According to WC, the (10-10) surface of CaMgS2 (R-3m) (6.7 Å film) (remark: doubtful: it includes the strain energy of another functional's geometry) has an E_surf of 1.00 J/m2.
At the DFT (LDA) level, a neutral S vacancy (next to 3 Mo) in TiMoS4 (P-6m2) (24-atom cell, from the pure elements) (remark: doubtful: it includes the strain energy of another functional's geometry) shows a defect formation energy of 3.97 eV.
At the HSE03 level, monoclinic Al12As8P3Sb (Cm, #8) (remark: doubtful: it includes the strain energy of another functional's geometry) shows a ΔE_mix vs. Imm2 Al3PAs2 and Imm2 Al3SbAs2 of 6.527 meV per atom.
According to PBEsol+D3(BJ)-ATM, a nanosheet of CdI2-type titanium(IV) telluride (N = 2 layers) has a computed VBM–CBM gap of 0.00 eV. As measured, bulk TiTe2 (P-3m1) has a band gap of 0 eV (metallic, no gap).
According to optB88-vdW, a nanosheet of monoclinic ReS4W (Cm, #8) (number of layers: 1) has a cleavage energy E_cl of 0.49 J/m2.
At the DFT-HSE06 level, monoclinic Br6Cl2HfTi (P2, #3) (remark: doubtful: it includes the strain energy of another functional's geometry) shows a ΔE_mix vs. P2 HfTiCl8 and P2 HfTiBr8 of 3.158 meV per atom.
According to BLYP, a (11-20)-oriented surface of trigonal Ge5Si (P3m1, #156) (H-terminated 8.1 Å slab) has an E_vac − E_CBM of 3.34 eV.
According to DFT-HSE06, a (11-20)-oriented surface of hexagonal BrCl2Na3 (P-6m2, #187) (4.0 Å thick film) has a computed minimum direct band gap of 6.044 eV.
At the PBE0 level, rhombohedral GaO6Y3 (R3, #146) shows a computed VBM–CBM gap of 6.69 eV. In experiments on GaO6Y3 (Cmc21), the band gap is 5.49 eV (powder, UV-visible absorption).
According to optB88-vdW, a (0 1 0)-oriented surface of monoclinic Mo3Nb2 (C2/m, #12) (13.5 Å thick film) (remark: doubtful: it includes the strain energy of another functional's geometry) has an E_surf of 2.77 J/m2.
According to PBE0, ZnSnN2 (R3m) has a computed largest energy gap near the Fermi level of 0.743 eV and a computed E_LUMO − E_HOMO of 0.743 eV.
According to DFT-PBEsol, Sb_{Te} (site 5 of 5) in rhombohedral CdHg6Se2Te5 (R3m, #160) (6.67% Sb substitution) (remark: doubtful) has a total magnetic moment per cell of 0.006 μB and a largest atomic spin magnetic moment of 0.001 μB.
At the GFN1-xTB (tight binding) level, orthorhombic Al3As3In2P2 (Imm2, #44) shows a volume of 23.2 Å³ per atom.
According to DFT-PBE, tetragonal ClFRb2 (P4/mbm, #127) has an elastic stiffness constant C44 of 3.25 GPa and a maximum zone-centre vibrational frequency of the computational cell of 219.6 cm^-1.
According to BLYP, a (1 0 0)-oriented surface of orthorhombic GeNiSiTi (Pmn2_1, #31) (7.7 Å thick film) has a DOS within ~0.2 eV of E_F of 0.564 states/eV per atom.
At the DFT-PBEsol level, a (1 1 0)-oriented surface of cubic AgAlCoPt (F-43m, #216) (8.6 Å thick film) shows an average nearest-neighbor distance of 2.556 Å, a geometric slab thickness excluding atomic radii of 7.349 Å and a minimum interatomic distance of 2.473 Å.
According to DFT-PBEsol, a (1 1 1)-oriented surface of fluorite cadmium difluoride (Fm-3m, #225) (15.8 Å thick film) (remark: doubtful: it includes the strain energy of another functional's geometry) has an E_surf of 0.44 J/m2.
According to rev-vdW-DF2, monoclinic Pt3S2Se4 (C2/m, #12) has a volume of 20.1 Å³ per atom.
At the DFT-PBEsol level, Hf4NbC3N2 (Imm2) shows an E_f of -1.36 eV per atom.
According to PBE+D3(BJ), I_{Te} (site 2 of 5) in monoclinic BiSb3SeTe5 (Cm, #8) (1/15 substitution) has a computed E_LUMO − E_HOMO of 0.000 eV.
At the EAM (force field) level, monoclinic Al3CuTi2 (Cm, #8) shows a Hill shear modulus of 32.84 GPa, a VRH-averaged elastic modulus E of 86.13 GPa, a Poisson's ratio ν_H in the Hill approximation of 0.311, a polycrystalline longitudinal sound velocity of 5.417 km/s, a S-wave velocity of the polycrystalline material of 2.835 km/s and a Θ_D (elastic) of 372.6 K.
At the AM05 level, the (110) surface of HfTiGe2Si2 (F222) (6.6 Å film) (remark: doubtful: it includes the strain energy of another functional's geometry) shows an E_surf of 1.78 J/m2.
At the MACE-MPA-0 (machine-learned potential) level, K2Zn6O7 (P42/mnm) shows an E_f of -1.53 eV per atom.
At the SevenNet-0 (machine-learned potential) level, ScNbInC (P63mc) shows a volume of 17.0 Å³ per atom.